DFT results

compound, space group, theory, cell volume per atom [Å³/atom], experimental value
ZrLiSiAs, P4/nmm, GGA-PBEsol, 16.3, -
Cd4Zn2TeS5, C2, PET-MAD-S 1.6+D3(BJ) (machine-learned potential), 24.3, -
ordered GaTe0.5Se0.5, R3m, LDA, 26.5, -
AgH4NaPd, I-4m2, GGA-PBEsol, 11.0, -
silver copper sulfide (AgCuS), Cmcm, SevenNet-l3i5 (machine-learned potential), 19.4, volume = 18.00 Å³/atom (diffraction)
Hf2S8TiZr, P2/m, PBE+D3(BJ), 20.9, -
ordered Sc0.75Al0.25N, R-3m, GGA-PBE, 10.8, -
C2CrSc, P63/mmc, GGA-PBE, 10.3, -
Al4As2PSb, Pm, GGA-PBE, 24.3, -
GeO8TiZr2, Pmmm, MACE-MPA-0 (machine-learned potential), 11.8, -
CLaRe2Si, Cmcm, GGA-PBE, 16.6, -
Hf2IMgN3, P4/mmm, MACE-MPA-0 (machine-learned potential), 15.6, -
CSi2Sn, P31m, GGA-PBEsol, 17.2, -
AgPt, P4/mmm, PET-MAD-S 1.6 (machine-learned potential), 16.2, -
NiRu, R-3m, GGA-PBE, 12.5, -
BaCdFe2O6Sr2, Cm, SevenNet-l3i5 (machine-learned potential), 15.5, -